rev-vdW-DF2 run on ordered Sn2.5Ge0.5C2 (R3m) finished: volume = 18.4 Å³/atom
DFT-PBEsol run on CuNi3 (I4/mmm), P = 6 GPa finished: density of states within about 0.2 eV of the Fermi level = 1.203 states/eV per atom, mean Fermi velocity = 2.192 10⁵ m/s, spin polarisation near the Fermi level = -66.12 %, largest spin moment on one atom = 0.551 μB
Stillinger-Weber (force field) run on HgS (P63mc), +3.38% shear strain between [11-20] and [1-100] finished: energy relative to the unstrained cell = 2.179 meV/atom, shear stress = 0.819 GPa
DFT-PBEsol run on Ta2W (Fmmm), +1.5% strain applied along the [100] axis finished: lattice constant a = 3.270 Å, lattice constant b = 4.592 Å, lattice constant c = 13.55 Å, density = 17.81 g/cm³, mean distance to the nearest neighbour = 2.755 Å, shortest distance from W to its first shell of neighbours = 2.755 Å
DFT-PBEsol run on AlSbZr6 (C2/m), biaxial ε∥ = -2%, (001) plane finished: volume = 20.8 Å³/atom
MACE-MPA-0 (machine-learned potential) run on Pt2Si (P6_3/mmc), P = 3 GPa finished: volume = 14.7 Å³/atom; vs expt.: Pt2Si (I4/mmm) at ambient pressure: volume = 15.49 Å³/atom (diffraction)
rigid-ion Morse (force field) run on O4SiTi (P-42_1m) finished: elastic constant C44 = 127.5 GPa, Poisson's ratio (Hill average) = 0.274, longitudinal speed of sound in a polycrystal = 10.35 km/s, transverse speed of sound in a polycrystal = 5.775 km/s, elastic Debye temperature = 907.5 K
DFT-PBE run on AgLi5O2S (P4/mmm) finished: mean electron mass = 0.76 m_e
DFT-r2SCAN run on CCo2 (Pnnm), applied [001]–[010] shear of +3% finished: density of states within about 0.2 eV of the Fermi level = 0.896 states/eV per atom, energy relative to the unstrained cell = 2.714 meV/atom, shear stress = 3.241 GPa
DFT-PBE run on Ni2RhCo (Fm-3m) finished: density of states within about 0.2 eV of the Fermi level = 1.667 states/eV per atom, mean Fermi velocity = 1.837 10⁵ m/s, spin polarisation near the Fermi level = -57.74 %, largest spin moment on one atom = 1.885 μB
DFT-PBE run on LaPtInSi2 (Pmm2), +2% uniaxial strain along [100], other dimensions held finished: mean distance to the nearest neighbour = 2.683 Å, shortest distance from Si to its first shell of neighbours = 2.441 Å, longest distance from Si to its first shell of neighbours = 2.732 Å
DFT-PBE run on PdNiGeSi (Pmm2), at 3 GPa finished: lattice constant a = 3.297 Å, lattice constant b = 3.344 Å, lattice constant c = 4.972 Å, density = 8.051 g/cm³, mean distance to the nearest neighbour = 2.380 Å, shortest distance from Pd to its first shell of neighbours = 2.392 Å
GW (G0W0@PBE) run on MgO3Ti (P4mm) finished: computed smallest direct gap = 5.073 eV; vs expt.: MgO3Ti (geikielite, R-3): band gap = 3.7 eV
WC run on Hf3NbO8 (Amm2), biaxial ε∥ = +2.25%, (001) plane (remark: doubtful) finished: density of states within about 0.4 eV of the Fermi level = 0.305 states/eV per atom
WC run on Ba2ZrTiO6 (Fm-3m) finished: computed smallest direct gap = 2.325 eV
DFT-PBE run on CrPb (P6_3/mmc), keeping the CrSb lattice (remark: doubtful) finished: density of states within about 0.2 eV of the Fermi level = 1.179 states/eV per atom, mean Fermi velocity = 2.507 10⁵ m/s, spin polarisation near the Fermi level = -27.23 %